Simulation summary

When HgSSeZn (space group R3m, no. 160) is calculated with PET-OMAD-S (machine-learned potential), the V/N is 23.7 Å³ per atom. We ran DFT-PBEsol on CuSn₄ (space group Ccce, no. 68) and found that its density of states within about 0.2 eV of the Fermi energy is 0.431 states/eV per atom. When Hf2TiNiSi8 (space group Pm) is calculated with DFT-PBEsol, the E_f is -0.49 eV atom⁻¹. We ran DFT-r2SCAN on Al₇As₆Sb (space group I4̄m2, no. 119) (remark: doubtful: it includes the strain energy of another functional's geometry) and found that its E_f is -0.56 eV atom⁻¹. We ran PBE0@PBE on Br₆Cs₃Lu (space group Fm3̄m, no. 225) (under 0.5 GPa pressure) and found that its theoretical E_gap is 6.04 eV. We ran DFT-r2SCAN on Li₂O (dilithium oxide) (space group Fm3̄m, no. 225) and found that its V/N is 8.2 Å³ per atom. In the lab, it shows a volume of 8.22 Å³/atom (diffraction). We ran DFT-PBEsol on ordered Si₀.₂₅Ge₀.₇₅ (space group P3m1, no. 156) ((0001) biaxial strain, ε = +2%) and found that its V/N is 22.7 Å³ per atom. When MoS₈TaV₂ (space group P6̄m2, no. 187) ((0001) biaxial strain, ε = +2.25%) is calculated with PBE+D3(BJ), the unit-cell parameter a is 3.262 angstrom, the c-axis lattice parameter is 23.43 angstrom, the ρ is 4.888 g/cm^3, the average nearest-neighbor distance is 2.412 angstrom, the d_min(S–first shell) is 2.380 angstrom and the maximum first-shell bond length around sulfur is 2.459 angstrom. When CoRu₂ (space group P6₃/mmc, no. 194) is calculated with WC, the density of states within about 0.2 eV of the Fermi energy is 0.978 states/eV per atom, the spin polarization near the Fermi level is -3.90 % and the largest local magnetic moment (spin contribution) is 1.200 Bohr magnetons. When N₂TaW (space group P3m1, no. 156) is calculated with SevenNet-0 (machine-learned potential), the V/N is 12.6 Å³ per atom. When AuLiSb (space group P4̄3m, no. 215) is calculated with DFT (LDA) (remark: doubtful: it includes the strain energy of another functional's geometry), the E_f is -0.21 eV atom⁻¹. When Ti4Rh5Ni (space group P4/mmm) is calculated with DFT-r2SCAN, the E_f is -0.70 eV atom⁻¹. We ran DFT-PBEsol on Mg₂O₈Sn₃ (space group C2/m, no. 12) and found that its E_f is -2.03 eV atom⁻¹. We ran DFT (LDA) on OsAl2 (space group Immm) and found that its theoretical E_gap is 0.00 eV. We ran DFT-PBEsol on AlN₄Sc₂Y (space group I4/mmm, no. 139) (under 6 GPa pressure) and found that its unit-cell parameter a is 4.518 angstrom, its c-axis lattice parameter is 8.717 angstrom, its ρ is 4.886 g/cm^3 and its average nearest-neighbor distance is 2.126 angstrom. We ran DFT-PBEsol on MgCu2-type V₂Zr ((110) biaxial strain, ε = -0.5%) and found that its density of states within about 0.2 eV of the Fermi energy is 1.846 states/eV per atom, its strain energy is 0.185 meV per atom and its mean in-plane stress (negative in compression) is -0.415 GPa. When Ti₃Zn (space group Pm3̄m, no. 221) is calculated with DFT-PBE, the E_f is -0.14 eV atom⁻¹. We ran GFN1-xTB (tight binding) on ordered Sn₀.₁Si₀.₄Ge₀.₅ (space group R3m, no. 160) (-2.25% (0001) biaxial strain, out-of-plane dimension fixed) and found that its density of states within about 0.2 eV of the Fermi energy is 0.080 states/eV per atom, its strain energy is 14.02 meV per atom and its mean in-plane stress (negative in compression) is -4.278 GPa. When PbSe₂Zn (space group Cm, no. 8) is calculated with rev-vdW-DF2, the conduction-band effective mass is 0.15 m₀. When AlAs₂In₂Sb (space group Imm2, no. 44) is calculated with PET-OMat-S (machine-learned potential) (remark: without LO-TO splitting), the highest optical phonon frequency at Γ is 316 1/cm. When SSeW (space group P6̄m2, no. 187) ((0001) biaxial strain, ε = -1.6%) is calculated with PET-MAD-S 1.6+D3(BJ) (machine-learned potential) (remark: without LO-TO splitting), the highest optical phonon frequency at Γ is 424 1/cm. As measured, SSeW (Janus 2H-type monolayer, P3m1) has a highest zone-centre phonon of 420 cm⁻¹ (monolayer, 298 K, Raman). When 2H-elemental silicon (uniaxial strain ε = +2.4% along [0001]) is calculated with PET-OMAD-S (machine-learned potential), the V/N is 20.3 Å³ per atom. Measurements on unstrained Si (Fd-3m) find a volume of 20.02 Å³/atom (298 K, diffraction). We ran PET-OMat-S (machine-learned potential) on As₃BiGa₂In₂ (space group P3m1, no. 156) and found that its lowest zone-centre optic mode frequency (negative when imaginary) is 20.99 1/cm. We ran SevenNet-l3i5 (machine-learned potential) on O₄TiV (space group I4̄m2, no. 119) ((110) biaxial strain, ε = +1%) and found that its V/N is 11.7 Å³ per atom.